Computed values

Formula	Space group	Method	Mean atomic volume [A^3/atom]	lab value
TaV₂ Laves phase	Fd-3m	SCAN+rVV10	14.7	volume 15.29 Å³/atom (diffraction)